Calculated properties

With DFT (PBEsol), we obtain for MgV2O6 [C2/m] a harmonic average of the effective mass of holes over crystal directions of 3.413 m₀.

With LAK, we obtain for Ge2SSe3 [No. 5] (remark: doubtful: it includes the strain energy of another functional's geometry) a ΔH_f of -0.34 eV/atom.

With DFT (PBEsol), we obtain for Y2Sc2BN5 [I4/mmm] a density of states within about 0.2 eV of the Fermi energy of 0.054 states/eV per atom.

With DFT (r2SCAN), we obtain for VMoO5 [No. 85] a theoretical E_g sampled on the k-grid (possibly larger than the full-zone gap, set to 0 when less than 0.1 eV) of 1.30 eV.

With DFT (r2SCAN), we obtain for In2Ga2AlAs5 [No. 160] (R3m configuration, 29% heteroatomic pairs) a theoretical E_g of 0.51 eV.

With DFT (PBEsol), we obtain for LaSn2 [No. 65] a density of states within about 0.2 eV of the Fermi energy of 0.514 states/eV per atom.

With DFT (r2SCAN), we obtain for D023 ZrAl3 [I4/mmm] (+4.5% biaxial strain in the (001) plane) an a of 4.178 Å, a cell length c of 16.87 Å, a D_calc of 3.884 g/cc, an average nearest-neighbor distance ⟨d_NN⟩ of 2.917 Å, a minimum distance from Zr to its nearest neighbors of 2.882 Å and a largest Zr–ligand distance in the first coordination shell of 3.057 Å. When unstrained ZrAl3 (tetragonal, I4/mmm) is measured, a = 4.016, c = 17.32 Å. When unstrained ZrAl3 (I4/mmm) is measured, the density is 4.098 g/cm³ (X-ray density).

With Stillinger-Weber (force field), we obtain for Zn4Te3Se [No. 215] a compression modulus of 64 GPa.

With DFT (PBEsol), we obtain for Rb2NiO2 [No. 139] a ΔH_f of -1.14 eV/atom.

Calculations on rock-salt SiC with MS2 (remark: doubtful: it includes the strain energy of another functional's geometry) yield a ΔH_f of 0.59 eV/atom. In the lab, SiC (F-43m) shows a formation enthalpy of -0.379 eV per atom (give or take 0.033, at 298 K).

With DFT (PBEsol), we obtain for Ca3SiS [P3m1] (remark: doubtful) a harmonic average of the effective mass of holes over crystal directions of 0.764 m₀.

Calculations on CaPbTi2O6 [P4mm] with GW (G0W0@PBE) yield a theoretical direct band gap of 4.445 eV.

With RPBE, we obtain for Au2In2SnSb [No. 115] a ΔH_f of -0.08 eV/atom.

Calculations on PtPdSi2 [No. 31] (+2.4% [100] uniaxial strain, lateral dimensions fixed) with DFT (PBEsol) yield an average nearest-neighbor distance ⟨d_NN⟩ of 2.429 Å, a minimum distance from Pd to its nearest neighbors of 2.419 Å and a largest Pd–ligand distance in the first coordination shell of 2.927 Å.

With DFT (PBE), we obtain for rhombohedral BiFeO3 [R3c] (at 15 GPa) an a of 5.500 Å, a cell length c of 13.10 Å, a D_calc of 9.083 g/cc, an average nearest-neighbor distance ⟨d_NN⟩ of 2.010 Å, a minimum distance from O to its nearest neighbors of 1.929 Å and a largest O–ligand distance in the first coordination shell of 2.368 Å. Experiment gives BiFeO3 (rhombohedral R3c) at ambient pressure a density of 8.33 g/cm³ (powder, X-ray density, XRD Rietveld). Experiment gives BiFeO3 (rhombohedral, R3c) at ambient pressure a = 5.578, c = 13.862 Å (powder, XRD Rietveld).

With SevenNet-0+D3(BJ) (machine-learned potential), we obtain for MgZnF4 [P-421m] (-1% biaxial strain in the (001) plane) a V/N of 11.4 A^3/atom.

Calculations on a nanosheet of WMoS4 (ε_biax = +2% in plane) with DFT (r2SCAN) yield an E_vac − E_VBM of 5.86 eV.

With hybrid DFT (HSE06), we obtain for SrSc2SnO6 [No. 155] a theoretical E_g of 2.63 eV.

Calculations on HgCd3S2Se2 [Pmm2] with Stillinger-Weber (force field) yield a Voigt–Reuss–Hill shear modulus of 31.81 GPa, a polycrystalline Young's modulus (Hill) of 80.61 GPa, a ν_H of 0.267, a longitudinal sound speed in the polycrystalline material of 4.087 km/s, a transverse wave speed c_T in a polycrystalline solid of 2.304 km/s and a θ_D^el of 256.5 K.

Calculations on Pb3SnRu2O9 [No. 123] ((110) biaxial strain, ε = +0.5%) with DFT (PBEsol) yield a net magnetic moment μ of 0.24 Bohr magnetons per atom.

With LDA (VWN), we obtain for Mg2SnPI3 [No. 123] a density of states within about 0.2 eV of the Fermi energy of 0.144 states/eV per atom.

Calculations on wurtzite GaP with PET-OMat-S+D3(BJ) (machine-learned potential) yield a V/N of 20.2 A^3/atom. Experiment gives GaP (F-43m) a volume of 20.24 Å³/atom (diffraction).

With DFT (LDA), we obtain for Ta2O5 [No. 139] a theoretical E_g of 1.59 eV. Experiment gives Ta2O5 (phase not stated) a band gap of 4.0 eV (n-type).

With EAM (force field), we obtain for Fe3Co2 [No. 12] ((010) biaxial strain, ε = +1%) an elastic strain energy of 1.039 meV atom⁻¹ and an average in-plane stress (σ_xx + σ_yy)/2 (tensile > 0) of 1.500 GPa.